Calculated properties

HSE06 run on GaNaCl₃Br (Cm, No. 8), -1.2% strain applied along the [010] axis finished: computed smallest direct gap = 5.357 eV
DD-r²SCANH run on Sn₃Si₂GeN₈ (Cm, No. 8), under 10 GPa pressure finished: computed smallest direct gap = 3.109 eV
RS-DDH run on C₂H₄O₂SSe (Pc, No. 7) finished: computed smallest direct gap = 5.881 eV
SCAN run on C₆NH₆Br₃ (P2₁/m, No. 11), ε_biax = -2% in the (001) plane finished: computed smallest direct gap = 3.738 eV
HSE06 run on Al₅GaP₅As (P3m1, No. 156), ε_biax = -3.6% in the (0001) plane finished: computed smallest direct gap = 2.770 eV, E(ε) − E(0) = 35.37 meV atom⁻¹, average of the two in-plane principal stresses (tension taken as positive) = -8.076 GPa
HSE06 run on Mg3BN3 (P4/mmm) finished: computed smallest direct gap = 1.573 eV
HSE06 run on Tl2SnSe3 (P-1) finished: computed smallest direct gap = 1.341 eV; vs expt.: Tl2SnSe3 (Pnma): band gap 1.3 eV
GW (G₀W₀@PBEsol) run on ZnSrOTe (P6₃mc, No. 186) finished: computed smallest direct gap = 3.035 eV
M06-SX run on MoSrS₄ (I4₁/amd, No. 141), ε_biax = +4.5% in the (001) plane finished: computed smallest direct gap = 2.348 eV
HSE06@PBE run on MoWO6 (P4mm), -1% biaxial strain in the (001) plane finished: computed smallest direct gap = 1.800 eV
r²SCAN50 run on Ga₆InSb₄As₃ (R3m, No. 160) finished: computed smallest direct gap = 1.307 eV
HSE06 run on CaGeCl4 (C2/m) finished: computed smallest direct gap = 4.069 eV
HSE06+D3 run on benzene chromium tricarbonyl (P2₁/m, No. 11) finished: computed smallest direct gap = 4.358 eV
HSE06 run on W₂AlTlO₈ (P3̄m1, No. 164) finished: computed smallest direct gap = 6.307 eV, median optical transition energy E_med = 9.449 eV
GW (G₀W₀@r²SCAN) run on C4H10F4GeS2 (P21/c), at 1.5 GPa finished: computed smallest direct gap = 7.727 eV
PBEsol run on wurtzite ZnSe (P63mc), -1.5% uniaxial strain along [11-20] finished: computed smallest direct gap = 1.233 eV; vs expt.: unstrained ZnSe (wurtzite, P63mc): band gap 2.8 eV (0 K, direct)
r2SCAN run on spinel CdSc₂S₄ finished: computed smallest direct gap = 1.364 eV; vs expt.: band gap 2.3 eV (spinel)
PBE0 run on bismuth selenoiodide (P2₁/m, No. 11) finished: computed smallest direct gap = 2.796 eV, median optical transition energy E_med = 4.977 eV; vs expt.: BiSeI (Pnma): smallest direct gap 1.39 eV (film, room-temperature photoluminescence peak)
SCAN0 run on HgZnCu₄Ge₂S₂Se₆ (Cm, No. 8) finished: computed smallest direct gap = 1.621 eV
MS2 run on Sr₂MgCd₃Sb₂Bi₂ (Cm, No. 8) (remark: doubtful: the gap is so narrow that the bands may be crossed or inverted) finished: computed smallest direct gap = 0.111 eV
SCAN+rVV10 run on Rh₄Sb₄SeS₃ (R3, No. 146), ε_biax = +1.5% in the (0001) plane finished: computed smallest direct gap = 1.313 eV
HSEsol run on Al6Te2Se3S (P3m1), -2% biaxial strain in the (0001) plane finished: computed smallest direct gap = 2.154 eV, directionally averaged hole effective mass (harmonic mean) = 0.302 m_0
DD-r²SCANH run on wurtzite zinc sulphide, under +3.6% shear between [11̄00] and [112̄0] finished: computed smallest direct gap = 3.715 eV; vs expt.: unstrained ZnS (2H, P63mc): band gap 3.91 eV (2 K, gap at Gamma)
OFR2 run on ZnCd₂MgTe₄ (R3m, No. 160) finished: computed smallest direct gap = 1.115 eV